Simulation summary

1. Co$_{3}$Fe (P-6m2): MEAM (force field) volume 11.2 Å³ per atom
2. Cu3Au-type Pt$_{3}$Cd: PET-OMat-S (machine-learned potential) volume 16.5 Å³ per atom
3. In$_{4}$TeSe$_{2}$S (Cm): MACE-MPA-0 (machine-learned potential) volume 30.4 Å³ per atom
4. Li$_{2}$O (Pn-3m): r2SCAN calculated smallest direct gap 3.781 eV
5. Ta$_{2}$S$_{5}$ (Pbam), under an applied pressure of 3 GPa: LDA (remark: doubtful: it includes the strain energy of another functional's geometry) enthalpy relative to the Cmmm structure -34.33 meV/atom
6. Mn3Fe3Sn2 (P4mm): PET-OMat-S (machine-learned potential) (remark: without LO-TO splitting) highest zone-center phonon frequency 255 cm⁻¹
7. Pt8Ge3Si5 (Pm), +1% biaxial strain in the (001) plane, other dimensions held: PET-MAD-S 1.6 (machine-learned potential) energy relative to the unstrained cell 3.424 meV/atom, mean in-plane stress, positive in tension 3.327 GPa
8. rhombohedral FeBiO$_{3}$ (R3c), +2% uniaxial deformation along [0001]: rSCAN (remark: not the ground state) largest spin moment on one atom 4.119 μB, energy relative to the unstrained cell 1.781 meV/atom, uniaxial stress, positive in tension 2.468 GPa [measured: unstrained FeBiO3 (rhombohedrally distorted perovskite, R3c): ordered moment 4.11 μB (single crystal, for Fe)]
9. Ni$_{5}$Ge$_{3}$ (C2/c), biaxial ε$_{∥}$ = -2%, (100) plane: PBE density of states within about 0.4 eV of the Fermi level 0.564 states/eV per atom, energy relative to the unstrained cell 7.288 meV/atom, mean in-plane stress, positive in tension -5.234 GPa
10. Al$_{2}$InScN$_{4}$ (P3m1): r2SCAN elastic constant C13 115.9 GPa, elastic constant C33 281.2 GPa, elastic constant C44 52.42 GPa, Poisson's ratio (Hill average) 0.322, longitudinal speed of sound in a polycrystal 7.681 km/s, transverse speed of sound in a polycrystal 3.937 km/s
11. VFe$_{4}$C$_{2}$P (I4/mcm): PBE formation energy -0.03 eV per atom
12. GeScSbTe$_{4}$ (I-4m2), +1.5% uniaxial deformation along [001]: PBE mean transverse strain -0.103 %
13. Ga$_{2}$MgGeN$_{4}$ (Pmm2), +2% (001) biaxial strain, out-of-plane dimension fixed: HSE06@PBE calculated band gap 2.12 eV
14. RuCo3Si4 (R3), +1% biaxial strain in the (0001) plane: PBE net magnetic moment 0.12 μB per atom
15. PbHgSTe (P4/mmm): LDA (VWN) density of states within about 0.2 eV of the Fermi level 0.354 states/eV per atom, mean Fermi velocity 6.672 10⁵ m/s
16. MnNaK$_{2}$F$_{6}$ (I4/mmm), +2.4% (001) biaxial strain, out-of-plane dimension fixed: PBE mean distance to the nearest neighbour 2.206 Å, shortest distance from Na to its first shell of neighbours 2.260 Å, longest distance from Na to its first shell of neighbours 2.357 Å
17. Ga3ScO6 (R-3), R-3 order with 50% unlike pairs: r2SCAN+D3(BJ) volume 10.1 Å³ per atom
18. Ge$_{5}$Si$_{3}$ (P3m1), +0.8% uniaxial deformation along [1-100]: PBEsol volume 21.9 Å³ per atom
19. SnPtS4 (C2/m), +1% biaxial strain in the (100) plane: LDA calculated band gap 0.35 eV
20. Mo$_{2}$GdKO$_{6}$ (P4/mmm): r2SCAN (remark: doubtful) density of states within about 0.2 eV of the Fermi level 0.441 states/eV per atom, spin polarisation near the Fermi level -20.27 %
21. In4GaNSb4 (Cm): PBEsol density of states within about 0.2 eV of the Fermi level 0.111 states/eV per atom
22. Ru$_{4}$GeC$_{3}$ (R3m): vdW-DF-C09 density of states within about 0.2 eV of the Fermi level 0.628 states/eV per atom
23. GeSi$_{3}$ (P-4m2), biaxial ε$_{∥}$ = -1.5%, (100) plane: B3LYP calculated band gap 1.60 eV
24. HgSr$_{2}$B$_{2}$O$_{6}$ (R-3m), biaxial ε$_{∥}$ = -1%, (0001) plane: PBEsol calculated smallest direct gap 1.546 eV